{"compound": "zinc-blende gallium antimonide", "space_group": "F-43m", "method": "PBEsol", "volume per atom [Å³/atom]": 28.5}
{"compound": "monoclinic Hf3CN2", "space_group": "P2/m", "system": "S on the N site (S_{N}) (site 1 of 3), 1 in every 8 substituted", "method": "PBEsol", "ΔE_sub [eV]": 2.62}
{"compound": "orthorhombic Cd3SSeTe (100) surface", "space_group": "Imm2", "system": "film 4.4 angstroms in thickness", "method": "PBE", "EA [eV]": 3.77}
{"compound": "NiS", "space_group": "Fm-3m", "system": "(001) surface, 14.0 Å film", "method": "PBEsol", "calculated bandgap [eV]": 0.00, "lab value": "bulk NiS (hexagonal NiAs-type, low-temperature phase, P63/mmc): band gap = 0.15 eV (single crystal, optical reflectivity)"}
{"compound": "tetragonal ordered Sc0.8In0.2N (110) surface", "space_group": "I4/mmm", "system": "film 4.5 angstroms in thickness", "method": "r²SCAN", "EA [eV]": 2.36}
{"compound": "PtPdNi2", "space_group": "Pmmm", "system": "(110) surface, 8.7 Å film", "method": "r²SCAN", "density of states N(E) averaged over approximately EF ± 0.2 eV [states/eV per atom]": 0.876, "spin polarisation of the electronic states near the Fermi level [%]": -59.88, "largest single-site spin moment (m_max) [Bohr magnetons]": 1.086}
{"compound": "trigonal ordered ZrS1.5Se0.5", "space_group": "P3m1", "system": "As on the S site (As_{S}) (site 1 of 3), 8.33% As-doped", "method": "HSE06", "remark": "doubtful: a missing or small moment may come from starting with too little spin, or none", "calculated widest band gap in the vicinity of the Fermi level [eV]": 0.609, "calculated occupied-unoccupied gap [eV]": 0.000, "total spin magnetic moment of the cell [Bohr magnetons]": 0.000, "largest single-site spin moment (m_max) [Bohr magnetons]": 0.000}
{"compound": "hexagonal Ga3NO3 (0001) surface", "space_group": "P63/m", "system": "film 4.7 angstroms in thickness", "method": "SevenNet-0 (machine-learned potential)", "surface energy per unit area [J m⁻²]": 1.08}
{"compound": "rock-salt ZnO", "space_group": "Fm-3m", "system": "(110) surface, 9.2 Å film", "method": "PW91", "remark": "doubtful: it includes the strain energy of another functional's geometry", "surface energy per unit area [J m⁻²]": 1.38}
{"compound": "cubic Nb6CdIn", "space_group": "Pm-3", "method": "TPSS", "calculated bandgap [eV]": 0.00}
{"compound": "orthorhombic Al3As2P", "space_group": "Imm2", "method": "PET-OMat-S (machine-learned potential)", "volume per atom [Å³/atom]": 22.6}
{"compound": "Cs3Rb3Au2Ge8", "space_group": "Pmm2", "method": "PBEsol", "average distance between Cs and its 12 nearest neighbours [Å]": 3.817}
{"compound": "orthorhombic ordered Sn0.5Ge0.5Se", "space_group": "Pmc21", "system": "2D sheet, 2 monolayers", "method": "LDA", "calculated smallest valence-to-conduction band gap at the same k-point [eV]": 0.865}
{"compound": "rhombohedral AlGaO3", "space_group": "R3c", "system": "neutral Ga monovacancy (V_{Ga}), pure-element reservoirs, 40-atom supercell", "method": "SevenNet-l3i5 (machine-learned potential)", "ΔEf [eV]": 8.56}
{"compound": "rhombohedral ordered Ge0.5Sn0.5C (11-20) surface", "space_group": "R3m", "system": "film 3.4 angstroms in thickness", "method": "WC", "calculated bandgap [eV]": 0.00}
{"compound": "tetragonal rutile vanadium dioxide (100) surface", "system": "film 6.8 angstroms in thickness", "method": "r²SCAN", "E_vac − EF [eV]": 5.96, "lab value": "VO2 (P21/c): work function = 4.81 eV"}